vanadium diboride in Cmmm, orthorhombic by PBEsol -> V/N 8 A^3/atom [experiment: VB2 (P6/mmm): volume 7.93 Å³/atom (295 K, diffraction)]
Ge2Sb4SeTe7 in Cm, sheet, 1 layer by HSE06 (remark: doubtful) -> ionisation energy 4.7 eV
ζ-Fe2N-type tungsten hemicarbide (001) surface, 5.2 Å film by PBEsol -> nearest-neighbor distance averaged over all atoms 2.052 Å, distance between the top and bottom atomic planes of the slab 3.500 Å, smallest interatomic separation 2.051 Å
B1 zinc monoxide (110) surface, 4.6 Å film by PBE -> nearest-neighbor distance averaged over all atoms 2.112 Å, distance between the top and bottom atomic planes of the slab 2.918 Å, smallest interatomic separation 2.108 Å
CoPd in R-3m, (11-20) surface, 8.0 Å film by LDA -> work function 4.7 eV
TiNbCN in P-1, triclinic by r2SCAN -> unit-cell edge length a 3.085 Å, b 5.345 Å, lattice parameter c 5.373 Å
WZ indium monoarsenide (11-20) surface, 6.4 Å film by PBE (remark: doubtful: it includes the strain energy of another functional's geometry) -> specific surface energy 0.4 J m⁻² [experiment: InAs (F-43m): surface energy 0.43 J/m² (single crystal, (110) face, indentation)]
ordered Ge0.3Si0.7 in C2, monoclinic, tin dopant on a germanium site (site 1 of 2), 1 in 9 by PBEsol -> calculated largest energy gap near the Fermi level 0.502 eV, calculated energy gap between occupied and unoccupied states 0.502 eV [experiment: Ge0.3Si0.7 (alloy, amorphous): optical gap 1.5 eV (film, hydrogenated amorphous alloy)]
ScBiSb2Te6, neutral tellurium vacancy (site 4 of 6) in a sheet, 20-atom cell, from the pure elements by PBEsol -> formation energy E_f 1.9 eV
HfNBr in Pmmn, sheet, 1 layer by PBE+D3(BJ) -> cleavage energy Ecl 0.3 J m⁻²
InGa2As3 in Imm2, orthorhombic, silicon dopant on an arsenic site (next to 3 Ga and 1 In), 1 in 15 by vdW-DF-cx (remark: doubtful: it includes the strain energy of another functional's geometry) -> substitution energy E_sub 1.2 eV
Mo2SSe2Te in P3m1, neutral Te interstitial, 24-atom cell, from the pure elements by LDA (remark: doubtful: it includes the strain energy of another functional's geometry) -> formation energy E_f 3.0 eV
Mg2Zn3S5 in Cm, neutral S vacancy (site 2 of 5), 30-atom cell by PBEsol -> calculated largest energy gap near the Fermi level 1.819 eV, calculated energy gap between occupied and unoccupied states 1.819 eV
Li2CuW2O8 in P-1 by r2SCAN -> magnetic moment 0.1 Bohr magnetons per atom
CdInGaO4 in Imma, orthorhombic, fluorine dopant on an oxygen site (next to 1 Cd, 1 Ga and 2 In), 1 in 16 by PBE -> substitution energy E_sub -0.4 eV
iron diantimonide (010) surface in Pnnm, orthorhombic, 9.6 Å film by PBEsol (remark: doubtful) -> nearest-neighbor distance averaged over all atoms 2.480 Å, distance between the top and bottom atomic planes of the slab 8.422 Å, smallest interatomic separation 2.420 Å
AgCuNiSn (110) surface in F-43m, cubic, 6.7 Å film by r2SCAN -> calculated energy band gap 0.0 eV
Na2HCl (11-20) surface in R-3m, rhombohedral, 3.7 Å film by PET-MAD-S 1.6 (machine-learned potential) -> specific surface energy 0.3 J m⁻²
tolbachite (copper dichloride), isolated sheet, 2 layers by r2SCAN+D3(BJ) -> ionisation energy 7.1 eV
Zr2SnPbH6 in Amm2, orthorhombic by TPSS -> calculated energy band gap 0.0 eV
RhPbBi in Ima2, (010) surface, 13.4 Å film by rev-vdW-DF2 -> density of states N(E) averaged over approximately EF ± 0.2 eV 0.565 states/eV per atom
AlB2P2As (11-20) surface in P3m1, trigonal, 3.5 Å film by r2SCAN+D3(BJ) -> electron affinity 4.1 eV
monoclinic zinc tungsten oxide (001) surface, 9.8 Å film by PBE -> ionisation energy 7.8 eV
diamond cubic Si in Fd-3m by SevenNet-0 (machine-learned potential) -> V/N 20 A^3/atom [experiment: volume 20.02 Å³/atom (298 K, diffraction)]
Mo2SeS3 in Cm, sheet, 1 layer by PBE+D3(BJ) -> cleavage energy Ecl 0.5 J m⁻²
Pt2Al3 in P-3m1, trigonal by PBE -> V/N 16 A^3/atom
ordered Hf0.5Zr0.5N in P3m1, trigonal by r2SCAN -> density of states N(E) averaged over approximately EF ± 0.4 eV 0.247 states/eV per atom
cementite-type Pd3P (010) surface, 11.1 Å film by r2SCAN -> density of states N(E) averaged over approximately EF ± 0.2 eV 0.325 states/eV per atom
lanthanum oxyselenide (11-20) surface in P-3m1, trigonal, 4.0 Å film by PBEsol -> specific surface energy 0.8 J m⁻²
indium orthoniobate (001) surface in P2/c, monoclinic, 10.3 Å film by r2SCAN -> nearest-neighbor distance averaged over all atoms 1.935 Å, distance between the top and bottom atomic planes of the slab 9.463 Å, smallest interatomic separation 1.806 Å
ordered Si0.875Ge0.125 in P-43m, cubic by GFN1-xTB (tight binding) -> highest zone-center phonon frequency of the computed cell 438.3 cm^-1, mixing energy relative to Si and Ge in the Fd-3m structure -53.64 meV/atom
Ta2NbP3 in C2, monoclinic, tungsten dopant on a tantalum site (site 1 of 2), 1 in 10 by r2SCAN+D3(BJ) -> density of states N(E) averaged over approximately EF ± 0.4 eV 0.182 states/eV per atom